DFT results

We ran DFT (PBE) on PaAs$_{2}$ (P4/nmm, No. 129) and found that its mean atomic volume is 21.9 Å³/atom. In experiments on PaAs2 (P4/nmm), the volume is 21.33 Å³/atom (diffraction).
When HgGa2SeS3 (P1) is calculated with HSE06+D3, the mean atomic volume is 22.5 Å³/atom.
We ran r2SCAN+rVV10 on ScIrBi (I4mm, No. 107) and found that its mean atomic volume is 22.0 Å³/atom.
When TiNb$_{3}$Ni$_{12}$ (Pmm2, No. 25) is calculated with DFT (r2SCAN), the mean atomic volume is 11.9 Å³/atom.
We ran DFT (r2SCAN) on MgTiN$_{2}$ (R$\bar{3}$m, No. 166) and found that its mean atomic volume is 9.8 Å³/atom.
We ran DFT (r2SCAN) on BeB$_{2}$O$_{4}$ (R$\bar{3}$, No. 148) and found that its mean atomic volume is 7.1 Å³/atom.
When maldonite (Au$_{2}$Bi) is calculated with r2SCAN+rVV10, the mean atomic volume is 21.2 Å³/atom. When it is measured, the volume is 20.87 Å³/atom (diffraction).
When K$_{3}$LuSi$_{2}$O$_{7}$ (P6$_{3}$/mmc, No. 194) is calculated with DFT (r2SCAN), the mean atomic volume is 15.3 Å³/atom. Measurements on it find a volume of 15.09 Å³/atom (diffraction).
When PbO$_{2}$ (P$\bar{3}$m1, No. 164) is calculated with r2SCAN+rVV10, the mean atomic volume is 14.3 Å³/atom. In experiments on PbO2 (P42/mnm), the volume is 13.88 Å³/atom (diffraction).
When GdHI (P$\bar{6}$m2, No. 187) is calculated with DFT (r2SCAN), the mean atomic volume is 22.1 Å³/atom.
We ran r2SCAN+rVV10 on SrThSb (I4/mmm, No. 139) and found that its mean atomic volume is 31.8 Å³/atom.
When A15 V$_{3}$Pt is calculated with DFT (PBE), the mean atomic volume is 13.9 Å³/atom. In the lab, V3Pt (Pm-3n) shows a volume of 13.95 Å³/atom (diffraction).
When BaTa$_{2}$O$_{6}$ (Amm2, No. 38) is calculated with DFT (r2SCAN), the mean atomic volume is 14.7 Å³/atom.
When TiOF (P2$_{1}$/c, No. 14) (no spin) is calculated with r2SCAN+D4, the mean atomic volume is 11.1 Å³/atom.
We ran DFT (r2SCAN) on Zr$_{3}$Nb$_{2}$Ga$_{3}$B (P6$_{3}$/mcm, No. 193) and found that its mean atomic volume is 17.1 Å³/atom.
When Ra$_{2}$Ca$_{2}$Bi$_{2}$O (Imm2, No. 44) is calculated with r2SCAN+rVV10, the mean atomic volume is 34.2 Å³/atom.